Simulation summary

r²SCAN+D3(BJ) run on orthorhombic HRhTe₂ [Pmn2₁] (remark: without LO-TO splitting) finished: highest phonon wavenumber at q = 0 (without LO–TO splitting) = 2004 cm-1
DFT-LDA run on tetragonal AlCuI₄ [I4̄] finished: mean atomic volume = 33.3 Å³/atom
r²SCAN+D3(BJ) run on hexagonal AgCu₆In [P6̄m2] finished: mean atomic volume = 13.2 Å³/atom
r²SCAN run on pyrite-type SiAs2 [Pa-3] finished: a = 6.057 Å, crystallographic density D_x = 5.318 g cm⁻³, average nearest-neighbour interatomic distance = 2.447 Å; vs observed: a = 6.023 Å (diffraction); SiAs2 (Pbam): density 4.3 g/cm³